Computed values

Ga5Al3P5As3 in Pm, O substituting for P (site 5 of 5), 1 in 10 by HSE06 (remark: doubtful: it includes the strain energy of another functional's geometry) => ΔE_sub -0.9 eV
ordered Mg0.2Cd0.8Se0.4Te0.6 in R3m, no. 160, (11-20) facet, 4.5 Å film by BEEF-vdW => E_vac − E_CBM 3.8 eV
ordered Ga0.375Al0.625P0.75As0.25 in Pm, no. 6, V_Al⁰ defect (site 2 of 5), 32-atom cell by r2SCAN => mean outward displacement of first-shell atoms from the defect site -0.032 Å, max. displacement of host atoms 0.084 Å
chalcopyrite AgGaS2 in I-42d, no. 122, Cr_Ag defect, 1 in 8 by HSE06 => calculated E_LUMO − E_HOMO 0.840 eV, total magnetic moment per cell 5 μ_B, maximum local spin moment 4.143 μ_B
Ta3CrC4 in P4/mmm, no. 123, Fe_Cr defect, 1 in 4 by PBEsol => ΔE_sub 1.0 eV
Hf2Si in I4/mcm, no. 140, (100) facet, 9.8 Å film by LDA => workfunction 2.8 eV
ordered In0.8Ga0.2As0.4Sb0.6 in I-4m2, no. 119, Ga_In⁰ defect (next to 4 Sb), 30-atom cell, from the pure elements by r2SCAN => formation enthalpy 0.0 eV
Li2CdSiS4 in I-4, no. 82, (100) facet, 5.6 Å film by HSE06 => calculated VBM–CBM gap 3.6 eV; vs observed: bulk Li2CdSiS4 (Pmn21): band gap 3.76 eV
ordered Rb0.25K0.75GaH in Pm, no. 6 by SevenNet-l3i5+D3(BJ) (machine-learned potential) => atomic volume 22 Å3/atom
MgAl2 in Fddd, no. 70, Zn_Al defect (next to 8 Al and 4 Mg), 1 in 16 by r2SCAN => ΔE_sub 0.0 eV
CsCl-type GdCu by HSE06 => calculated VBM–CBM gap 0.0 eV
ordered InSbS1.5Te1.5 in Pm, no. 6, free-standing 2D crystal, 1 layer by r2SCAN+D3(BJ) => cleavage energy E_cl 0.3 J/m²